Simulation summary

Formula	Symmetry	Functional	Volume [Å3/atom]	experiment
rhombohedral CeEuN2	R-3m, #166	r²SCAN	16.4	-
trigonal RbCrTeO6	P312, #149	r²SCAN	15.8	-
monoclinic CsTlCuCl4	P2_1/m, #11	r2SCAN+U+rVV10	29.1	-
orthorhombic MnCu6Zn5	Immm, #71	r²SCAN	12.6	-
tetragonal SrMg6Sn2	P4/mmm, #123	r²SCAN	25.8	-
monoclinic C4H5O2N3	P2_1, #4	r2SCAN+rVV10	8.5	volume = 9.19 Å³/atom (296 K, diffraction)
monoclinic Na2ZnAsH	P2_1/m, #11	r²SCAN	18.1	-
monoclinic Ba2GePo2S2	P2_1/m, #11	r2SCAN+rVV10	32.7	-
orthorhombic Sr(OH)2·H2O	Pmc2_1, #26	r2SCAN+rVV10	9.2	-
hexagonal YbCuSb	P6_3/mmc, #194	r²SCAN	22.3	-
monoclinic LaHfNbN3	P2_1/m, #11	r²SCAN	13.3	-
RuIr3Ga4	Pmmm	r²SCAN	13.7	-
trigonal EuMg2Sb2	P-3m1, #164	r2SCAN+rVV10	29.1	volume = 29.49 Å³/atom (diffraction)
tetragonal CoPdAu	P4/nmm, #129	r²SCAN	14.7	-
LaMgCu2Al	I-4m2	r²SCAN	19.8	-
tetragonal ZrMn4Ni15	P4/mmm, #123	r²SCAN	11.5	-